## monoclinic K$_{2}$Ag$_{4}$Cl$_{4}$IBr [Pm, no. 6]
AM05 results
hole mass (harmonic mean over directions): 3.365 m_e

## D019 Ti$_{3}$Ga [P6$_{3}$/mmc, no. 194], Mn$_\text{Ti}$ center, 1 in 18
PBEsol results
substitution energy: 0.62 eV

## tetragonal BaSrNb$_{2}$O$_{6}$ [P4/mmm, no. 123]
MACE-MPA-0 (machine-learned potential) results
volume: 13.9 Å³/atom

## C54-titanium disilicide(001) surface, 8.5 Å film
LDA results
mean distance to the nearest neighbour: 2.487 Å
distance between the film's outermost nuclei: 6.350 Å
shortest distance between two atoms: 2.465 Å

## MgCu2ZrC2 [P4/mmm], neutral Cu vacancy, 24-atom cell, from the pure elements
revTPSS results
remark: doubtful: it includes the strain energy of another functional's geometry
defect formation energy: 1.78 eV

## monoclinic Hf$_{2}$Ti$_{2}$AuZn [Cm, no. 8]
r²SCAN results
remark: doubtful: it includes the strain energy of another functional's geometry
energy of mixing from Hf4AuZn and Ti4AuZn in the C2/m structure: 11.98 meV/atom

## ε-Ag$_{3}$Sn(100) surface [Pmmn, no. 59], 9.6 Å film
PET-OMat-S (machine-learned potential) results
surface energy: 0.53 J/m2

## SiSn [P3m1]
PBEsol results
calculated widest gap near the Fermi level: 0.338 eV
calculated gap between filled and empty levels: 0.338 eV

## tetragonal Li$_{3}$Cl$_{2}$I(110) surface [I4/mmm, no. 139], 13.7 Å film
MACE-MPA-0 (machine-learned potential) results
surface energy: 0.04 J/m2

## orthorhombic Si$_{3}$Ge$_{2}$C$_{3}$ [Cmm2, no. 35]
WC results
remark: doubtful: it includes the strain energy of another functional's geometry
energy of mixing from Si5C3 and Ge5C3 in the P-43m structure: 26.78 meV/atom

## trigonal InGa$_{3}$Al$_{2}$Sb$_{6}$ [P3m1, no. 156]
r²SCAN results
energy of formation: -0.22 eV/atom

## tetragonal aluminium tantalate (AlTaO$_{4}$) [I$\bar{4}$m2, no. 119], (100) slab, 5.7 Å film
MACE-MPA-0 (machine-learned potential) results
surface energy: 0.98 J/m2

## triclinic W$_{2}$TiMoSi$_{8}$ [P$\bar{1}$, no. 2]
PBE results
density: 7.400 g/cm³
mean distance to the nearest neighbour: 2.623 Å
lattice constant a: 4.575 Å
lattice constant b: 6.456 Å
lattice constant c: 6.472 Å
mean distance from Mo to its 10 nearest neighbours: 2.637 Å

## rock-salt potassium chloride(110) surface, 15.8 Å film
PBE results
ionization energy: 5.79 eV
measured: KCl (Fm-3m): ionisation energy 8.6 eV (slow-electron absorption)

## TaNb2Si6 [C222]
r2SCAN+rVV10 results
density of states within about 0.4 eV of the Fermi level: 0.304 states/eV per atom

## trigonal SnWS$_{3}$Se [P3m1, no. 156], under -1% of biaxial strain in the (0001) plane
PBE+D3(BJ) results
lattice constant a: 3.362 Å
lattice constant c: 12.12 Å

## rhombohedral ScZnAlO$_{4}$ [R3m, no. 160]
SevenNet-l3i5 (machine-learned potential) results
lowest optical phonon at the zone centre (negative if imaginary): 107.8 cm⁻¹

## trigonal LiPdGaCl$_{6}$ [P$\bar{3}$1c, no. 163], Ge$_\text{Ga}$ center, 1 in 4
PBEsol results
density of states within about 0.4 eV of the Fermi level: 0.459 states/eV per atom

## TaPO$_{5}$, (100) surface slab, about 10 Å thick (on the ordered crystal's own axes), with Se for the outermost O
PBE results
ionization energy: 5.34 eV

## rhombohedral ordered Al$_{1.5}$In$_{0.5}$O$_{3}$ [R3, no. 146]
PBEsol+D3 results
volume: 9.4 Å³/atom

## H$_{4}$NBr phase IV(110) surface, 14.0 Å film
PBE+D3(BJ) results
remark: doubtful: it includes the strain energy of another functional's geometry
surface energy: 0.26 J/m2

## hcp nickel [P6$_{3}$/mmc, no. 194]
LDA results
net moment: 0.66 μB/atom
measured: Ni (Fm-3m): saturation moment per atom 0.6 μB (bulk)

## monoclinic Hf$_{2}$TiS$_{3}$Se$_{3}$ [Cm, no. 8], two-dimensional structure, 1 layer
MACE-MPA-0+D3(BJ) (machine-learned potential) results
cleavage energy: 0.48 J/m2

## monoclinic Bi$_{2}$Sb$_{2}$S$_{3}$Se$_{3}$ [Cm, no. 8], As$_\text{Se}$ center (site 1 of 3), 1 in 9
PET-OMAD-S+D3(BJ) (machine-learned potential) results
substitution energy: 1.08 eV